| Crystal | Space group | System | Method | Remark | Result | expt. |
|---|---|---|---|---|---|---|
| Ta6GaSb | Pm-3 | - | mBEEF | - | electronic density of states near the Fermi level (within about 0.2 eV) 1.140 states/eV per atom | - |
| monoclinic Mo3SSe4Te | #8 | - | r2SCAN+D3(BJ) | - | average volume per atom 21.0 Å3/atom | - |
| Si3Ge3N8 | R-3m | - | DFT (r2SCAN) | - | average volume per atom 9.0 Å3/atom | - |
| triclinic HgAsAlSeTe3 | #1 | - | HSEsol | - | ΘD (elastic) 142.4 K | - |
| tetragonal Fe7MnN2 | #139 | - | MS-B86bl | - | magnetic moment 2.16 μ_B/atom | - |
| trigonal Si7C5 | #157 | - | hybrid DFT (HSE06) | - | computed electronic band gap 2.33 eV | - |
| Ga2TeS | R3m | at 1 GPa | PBEsol on HSE06 bands with spin–orbit coupling | - | electron mobility averaged over all directions at 300 K 642.1 cm² V⁻¹ s⁻¹; μe,ab (300 K) 538.0 cm² V⁻¹ s⁻¹; electron mobility parallel to c at 300 K 850.1 cm² V⁻¹ s⁻¹; p-type carrier mobility at 300 K (orientational average) 130.5 cm² V⁻¹ s⁻¹; hole mobility perpendicular to the c axis at 300 K 182.8 cm² V⁻¹ s⁻¹; μh along c at 300 K 25.86 cm² V⁻¹ s⁻¹ | - |
| monoclinic SbBiTeSe2 | #8 | - | DFT-LDA | doubtful: it includes the strain energy of another functional's geometry | formation energy per atom -0.22 eV/atom | - |
| rhombohedral LuKTe2 | #166 | - | LMBJ | - | electron band mass 0.52 m₀ | - |
| orthorhombic Hg2Mg5S6Se | #44 | - | DFT (PBEsol) | - | average volume per atom 23.8 Å3/atom | - |
| orthorhombic La2Br4ICl | #38 | - | DFT (r2SCAN) | - | polycrystalline shear wave velocity 1.417 km s⁻¹; ΘD (elastic) 145.0 K | - |
| monoclinic Cd6S2Te3Se | #8 | - | DFT (r2SCAN) | - | electron band mass 0.10 m₀ | - |
| rhombohedral SrBaNF | #160 | - | hybrid DFT (HSE06) | - | computed electronic band gap 2.82 eV | - |
| monoclinic BiSI | #11 | - | rVV10 | without LO-TO splitting | highest-frequency Γ mode without LO–TO splitting 237 cm^-1 | BiSI (orthorhombic paraelectric, Pnma): highest zone-centre phonon = 285 cm⁻¹ (film, Raman) |
| tetragonal AlAu3Pd4 | #139 | - | r2SCAN+SOC | - | formation energy per atom -0.38 eV/atom | - |
| orthorhombic GaRu3NbTi | #38 | [001] axis strained uniaxially by -3% | hybrid DFT (HSE06) | - | computed electronic band gap 0.00 eV | - |
| D019 Mn3Ge | - | (11-20) biaxial strain, ε = -1.2% | DFT (r2SCAN) | - | lowest ω_opt(Γ) (< 0 if imaginary) 117.7 cm^-1 | - |
| K2SrMgBi2 | P-4m2 | - | DFT-LDA | - | lowest ω_opt(Γ) (< 0 if imaginary) 48.41 cm^-1 | - |
| Zn2TiO4 | Pbam | - | hybrid DFT (HSE06) | - | computed direct gap Eg,dir 3.917 eV | Zn2TiO4 (cubic inverse spinel, Fd-3m): optical gap = 3.44 eV (direct Tauc plot, phase assigned within multiphase powder, diffuse reflectance Tauc plot) |
| tetragonal ZnCdTl2F6 | #123 | under 6 GPa pressure | hybrid DFT (HSE06) | - | computed electronic band gap 5.06 eV | - |
| rhombohedral PtNiF6 | #148 | - | DFT-LDA | - | average volume per atom 10.8 Å3/atom | volume = 12.00 Å³/atom (diffraction) |
| tetragonal NbNaO3 | #99 | - | DFT (r2SCAN) | - | average volume per atom 12.5 Å3/atom | NbNaO3 (Pbcm): volume = 11.89 Å³/atom (diffraction) |
| Na2AcYS4 | P2/m | - | hybrid DFT (HSE06) | - | computed direct gap Eg,dir 3.466 eV | - |
| orthorhombic MnPb2O3 | #71 | - | DFT (PBEsol) | not the ground state | magnetic moment 0.55 μ_B/atom | - |
| tetragonal Ga4AuAgCa6 | #139 | - | DFT (PBEsol) | without LO-TO splitting | highest-frequency Γ mode without LO–TO splitting 212 cm^-1 | - |
| rhombohedral Au2Pt3 | #166 | - | EAM (force field) | - | elastic modulus C44 40.33 GPa; polycrystalline Poisson's ratio ν (Hill average) 0.396; polycrystalline longitudinal sound velocity 3.506 km s⁻¹; polycrystalline shear wave velocity 1.453 km s⁻¹; ΘD (elastic) 191.5 K | - |
| rhombohedral AlRh3Ca2 | #166 | - | hybrid DFT (HSE06) | - | computed electronic band gap 0.00 eV | - |
| tetragonal Mn2NbTi | #123 | - | DFT-LDA | - | electronic density of states near the Fermi level (within about 0.2 eV) 0.856 states/eV per atom; avg. Fermi velocity vF 3.379 10⁵ m/s; max. atomic spin moment ms 0.001 μ_B | - |
| trigonal AgC2N3 | #152 | applied [0001]–[11-20] shear of +2.25% | r2SCAN+D4 | - | computed electronic band gap 3.65 eV | - |
| GdScCu2O2Te2 | P4mm | - | DFT (PBEsol) | - | electron band mass 0.98 m₀ | - |
| orthorhombic Al4As3Sb | #25 | (001) biaxial strain, ε = +1% | DFT (r2SCAN) | - | strain energy per atom 1.645 meV atom⁻¹; mean in-plane stress σ∥ (positive = tensile) 1.071 GPa | - |
| orthorhombic Ru2LaP2 | #69 | - | HSE12s | - | average volume per atom 17.2 Å3/atom | - |